First-principles data

- Pb2HfTiO6 (space group P4/mmm): DD-r2SCANH calculated direct band gap 2.969 eV
- NiCoGe$_{2}$ (space group #11): r²SCAN a-axis length 4.793 Å, unit cell dimension b 3.216 Å, c 6.593 Å, crystallographic density D$_{x}$ 8.590 g/cm³, mean nearest-neighbour (NN) spacing 2.364 Å, lattice angle β of the conventional cell 90.34 deg
- NbYO$_{4}$ (space group #141): HSE conduction-band effective mass 0.99 m_e
- Fe$_{2}$AgSbTe$_{4}$ (space group #40): HSE (remark: not the ground state) magnetic moment 1.0 μB/atom
- CePt (space group Pm-3m): GGA-PBEsol (remark: without LO-TO splitting) highest optical phonon frequency at Γ 101 cm⁻¹
- CdNi$_{4}$Y (space group #216), under biaxial strain of +1% in the (001) plane, other dimensions fixed: SCAN+rVV10 density of states within about 0.2 eV of the Fermi energy 0.664 states/eV per atom
- AlCr$_{3}$Mn$_{2}$S$_{8}$ (space group #166): GGA-PBEsol maximum site-projected spin moment 3.897 Bohr magnetons
- ScIrPdB2 (space group I-4m2), on the lattice of ScIrCoB2: LDA density of states within about 0.2 eV of the Fermi energy 0.306 states/eV per atom
- ordered Hf$_{0.5}$Zr$_{0.5}$SSe (space group #12): rev-vdW-DF2 mean atomic volume 24 A^3/atom
- BaSeCl (space group #71): GGA-PBEsol wavenumber of the lowest-lying optical phonon at the Brillouin zone centre (negative if imaginary) 28.81 cm⁻¹
- AlPt$_{5}$Ge (space group #123): GGA-PBEsol (remark: without LO-TO splitting) highest optical phonon frequency at Γ 253 cm⁻¹
- Al5S6 (space group C2/m): r²SCAN formation energy per atom -0.9 eV per atom
- CdPb$_{3}$Te$_{4}$ (space group #166): HSE12 calculated band gap 1.0 eV
- LiNbCoAl (space group F-43m): r²SCAN a-axis length 5.916 Å, crystallographic density D$_{x}$ 5.958 g/cm³, mean nearest-neighbour (NN) spacing 2.562 Å
- Fe$_{5}$Si (space group #123): AM05 density of states within about 0.2 eV of the Fermi energy 0.845 states/eV per atom, spin polarisation in the vicinity of the Fermi level -42.67 %, maximum site-projected spin moment 2.518 Bohr magnetons
- Pt$_{3}$Sr$_{4}$P (space group #25): r2SCAN+rVV10 density of states within about 0.2 eV of the Fermi energy 0.263 states/eV per atom
- C$_{26}$H$_{16}$O$_{2}$ (space group #14), ε$_{biax}$ = +1% in the (010) plane: r2SCAN+D3(BJ) mean atomic volume 10 A^3/atom [expt.: unstrained C26H16O2 (P21/c): volume = 10.26 Å³/atom (296 K, diffraction)]
- Au$_{5}$Pt (space group #189), -1% [1$\bar{1}$00] uniaxial strain: r²SCAN a-axis length 4.934 Å, c 4.845 Å, crystallographic density D$_{x}$ 19.05 g/cm³, mean nearest-neighbour (NN) spacing 2.821 Å, minimum distance from Au to its nearest neighbors 2.796 Å, largest Au–ligand distance in the first coordination shell 2.941 Å
- Ni$_{2}$AgIO$_{6}$ (space group #146), ε$_{biax}$ = -1% in the (0001) plane: GGA-PBEsol (remark: not the ground state) maximum site-projected spin moment 1.544 Bohr magnetons, energy relative to the unstrained structure 1.782 meV/atom, mean in-plane stress (negative in compression) -2.504 GPa
- Cu$_{3}$Se$_{2}$ (space group #155): r²SCAN density of states within about 0.2 eV of the Fermi energy 0.859 states/eV per atom, G$_{H}$ 20.09 GPa, Hill Young's modulus E$_{H}$ 55.47 GPa, elastic stiffness coefficient c$_{11}$ 112.8 GPa, elastic stiffness coefficient c$_{12}$ 58.67 GPa, elastic stiffness coefficient c$_{13}$ 65.89 GPa
- Co$_{3}$CrV$_{4}$ (space group #123), ε$_{biax}$ = -1% in the (001) plane: GGA-PBEsol a-axis length 2.838 Å, c 11.50 Å, crystallographic density D$_{x}$ 7.757 g/cm³, mean nearest-neighbour (NN) spacing 2.462 Å, minimum distance from V to its nearest neighbors 2.445 Å, largest V–ligand distance in the first coordination shell 2.912 Å
- Li7Au2 (space group P-31m): GGA-PBEsol crystallographic density D$_{x}$ 4.982 g/cm³, mean nearest-neighbour (NN) spacing 2.684 Å, a-axis length 5.015 Å, c 6.772 Å, average distance from the Li site to its 12 nearest neighbors 2.874 Å
- AlLaBaS$_{4}$ (space group #11): PET-MAD-S 1.6 (machine-learned potential) wavenumber of the lowest-lying optical phonon at the Brillouin zone centre (negative if imaginary) -37.70 cm⁻¹
- CoYSm (space group #71), ε$_{biax}$ = +1% in the (100) plane: MACE-MPA-0 (machine-learned potential) mean atomic volume 26 A^3/atom